Computed values

Task: estimate the SevenNet-0 (machine-learned potential) result for Sc2YN3 in P-3m1.
Answer: formation energy from the elements -1.85 eV per atom

Q: What does DFT (PBEsol) give for rhombohedral Zn4CdS5 in R3m ((10-10)-plane biaxial strain: -1.2%)?
A: The hole effective mass (harmonic mean over directions) is 0.510 m0, the ΔE vs. the undeformed cell is 2.532 meV atom⁻¹ and the direction-averaged in-plane stress σ_ip (positive for tension) is -1.531 GPa.

Task: estimate the DFT (PBE) result for triclinic GaAgSSe in P1 (P1 ordered phase, 67% dissimilar pairs).
Answer: total-energy difference E − E(ordered I212121) -1.578 meV atom⁻¹

Q: What does DFT (PBE) give for hexagonal Ni4LaC in P6/mmm?
A: The mean atomic volume is 12.9 Å^3/atom.

Q: What does PET-MAD-S 1.6 (machine-learned potential) give for monoclinic CuLi5Cl6 in C2/m?
A: The lowest ω_opt(Γ) (< 0 if imaginary) is -51.88 cm⁻¹.

Task: estimate the revPBE result for tetragonal ZrHfN2 in P4/mmm.
Answer: elastic constant C13 108.2 GPa, elastic constant C33 514.5 GPa, elastic constant C44 113.3 GPa, ν_H 0.251, longitudinal wave velocity of the polycrystalline aggregate 6.532 km/s and polycrystalline shear wave velocity 3.765 km/s

Task: estimate the PBE+U result for cubic V2Ga2O7 in Fd-3m.
Answer: mean atomic volume 10.3 Å^3/atom

Q: What does PET-OMAD-S (machine-learned potential) give for rocksalt titanium mononitride (remark: without LO-TO splitting)?
A: The highest Γ-point phonon frequency is 533 cm⁻¹.

Q: What does revTPSS give for trigonal MoSnSe2Te2 in P3m1 (remark: doubtful: it includes the strain energy of another functional's geometry)?
A: The formation energy from the elements is -0.25 eV per atom.

Q: What does DFT (PBEsol) give for beta-silicon nitride (initially P63/m) (remark: without LO-TO splitting)?
A: The highest Γ-point phonon frequency is 1043 cm⁻¹.
Measurements on it find a highest zone-centre phonon of 1047 cm⁻¹ (Raman).

Task: estimate the DFT (PBE) result for rhombohedral Bi2Ag4Na in R-3m.
Answer: mean atomic volume 23.4 Å^3/atom

Task: estimate the PBE0 result for monoclinic TiGeSiO6 in P2 (-3.6% [001] uniaxial strain, lateral dimensions fixed).
Answer: calculated smallest valence-to-conduction band gap at the same k-point 6.963 eV

Task: estimate the DFT (PBE) result for an ultrathin sheet of ReMoS4.
Answer: density of states within about 0.2 eV of the Fermi energy 0.501 states/eV per atom

Task: estimate the DFT (PBE) result for InScAl2O6 in P21/c (-0.5% biaxial strain in the (001) plane) (remark: without LO-TO splitting).
Answer: highest Γ-point phonon frequency 772 cm⁻¹

Task: estimate the DFT (PBE) result for CsAu2Cl3 in Cmcm (remark: doubtful).
Answer: hole effective mass (harmonic mean over directions) 1.547 m0

Q: What does DFT-LDA give for cubic Ru2TaTi in Fm-3m (remark: doubtful)?
A: The density of states within about 0.2 eV of the Fermi energy is 0.802 states/eV per atom.